First-principles data

r2SCAN+SOC predicts that the (010) surface of NbW (Cmmm) (11.3 Å film) has a workfunction of 4.67 eV.
PBEsol predicts that the (100) surface of TiAl2 (Cmmm) (3.9 Å film) has a workfunction of 4.22 eV.
PW91 predicts that a (100) slab of VO$_{2}$ (vanadium(IV) oxide) (approximately 11 Å thick) has a workfunction of 5.87 eV.
PBE+rVV10L gives the (010) surface of Pb5SnSe6 (C2/m) (6.4 Å film) (remark: doubtful: the k-mesh, or the interpolation on it, may be too coarse) a workfunction of 3.98 eV.
PBEsol predicts that a (001) film of Al (about 10 Å thick, with In for the outermost Al) (remark: doubtful) has a workfunction of 3.85 eV.
r2SCAN+rVV10 gives the (11$\bar{2}$0) face of hexagonal VSe (vanadium(II) selenide) (P6$_{3}$/mmc) (slab thickness = 5.5 Å) (remark: not the ground state) a workfunction of 4.42 eV.
PBEsol+D3(BJ) predicts that the (111) face of Au (gold) (slab thickness = 11.8 Å) has a workfunction of 5.31 eV. When the (111) surface of Au (Fm-3m) is measured, the work function is 5.31 eV ((111) face).
r2SCAN predicts that the (11-20) surface of ZrTiN2 (R-3m) (7.8 Å film) has a workfunction of 2.90 eV.
PBEsol predicts that hexagonal CoCu (11$\bar{2}$0) (P$\bar{6}$m2) (slab thickness = 4.9 Å) has a workfunction of 4.54 eV.
PBE+D3(BJ) predicts that a two-dimensional structure of monoclinic TiSnS$_{4}$ (P2/m) (2 layers thick) (remark: doubtful) has a workfunction of 6.37 eV.
PBE predicts that orthorhombic PtPdZn$_{2}$ (110) (Pmmm) (slab thickness = 6.6 Å) has a workfunction of 4.87 eV.
revPBE gives the (010) face of orthorhombic PtGe$_{2}$ (platinum digermanide) (Pnnm) (slab thickness = 15.5 Å) a workfunction of 4.33 eV.
rVV10 predicts that a two-dimensional (2D) nanosheet of NbTe4W (No. 8) (3 ML) has a workfunction of 5.10 eV.
vdW-DF-cx predicts that a two-dimensional structure of rhombohedral TaS$_{2}$ (tantalum(IV) sulfide) (R$\bar{3}$m) (1L) has a workfunction of 5.12 eV. Experiment gives TaS2 (P63/mmc) a work function of 5.6 eV.
PBE gives the (110) surface of YInN2 (P4/mmm) (4.8 Å film) a workfunction of 3.55 eV.
LDA predicts that the (010) surface of RuRhCoAl3 (Amm2) (6.2 Å film) has a workfunction of 5.01 eV.
revPBE gives a (100) film of NiSi (about 10 Å thick) a workfunction of 4.73 eV.
LDA gives WC-type molybdenum mononitride (11$\bar{2}$0) (P$\bar{6}$m2) (slab thickness = 10.0 Å) a workfunction of 4.60 eV. Experimentally, MoN (phase not stated) has a work function of 5.33 eV (capacitor top electrode material).
LDA predicts that the (100) surface of Cu3Sn (Pmmn) (6.5 Å film) has a workfunction of 4.77 eV.
LDA gives the (111) surface of Sn (Fm-3m) (10.9 Å film) a workfunction of 4.25 eV. Experiment gives Sn (I41/amd) a work function of 4.3 eV (clean surface).
PBEsol predicts that the (010) surface of PbCrO4 (Cmmm) (10.1 Å film) has a workfunction of 5.78 eV.
PBEsol predicts that trigonal NiCdSn$_{2}$ (10$\bar{1}$0) (P$\bar{3}$m1) (slab thickness = 11.0 Å) has a workfunction of 4.28 eV.
PBEsol gives orthorhombic ordered W$_{0.5}$Mo$_{0.5}$Si$_{2}$ (100) (Cmmm) (slab thickness = 9.0 Å) a workfunction of 4.35 eV.
PBEsol predicts that tetragonal RhPb$_{2}$ (101) (I4/mcm) (slab thickness = 6.6 Å) has a workfunction of 4.04 eV.
PBEsol predicts that the (001) surface of epsilon-FeSi (P213) (4.4 Å film) (remark: doubtful) has a workfunction of 4.73 eV.
PBEsol predicts that orthorhombic MnFeNi (110) (Pmmm) (slab thickness = 6.0 Å) (remark: doubtful) has a workfunction of 5.08 eV.
PBEsol predicts that a (0001) film of Cu (about 8 Å thick) has a workfunction of 4.91 eV.
vdW-DF-C09 predicts that the (11-20) surface of Nb2CN (P3m1) (6.6 Å film) has a workfunction of 3.65 eV.
LDA gives the (100) surface of TaTe4 (P4/mcc) (13.2 Å film) a workfunction of 5.01 eV.
RPBE gives a two-dimensional structure of rhombohedral WSSe (R3m) (4 layers thick) (remark: doubtful) a workfunction of 3.12 eV.
r2SCAN gives tetragonal LaCoSi (100) (P4/nmm) (slab thickness = 8.0 Å) a workfunction of 2.93 eV. In experiments on LaCoSi (P4/nmm), the work function is 2.7 eV.
PBEsol predicts that a (010) slab of CoTe$_{2}$ (cobalt ditelluride) (thickness ~9 Å, Se replacing the outermost Te atoms) has a workfunction of 5.04 eV.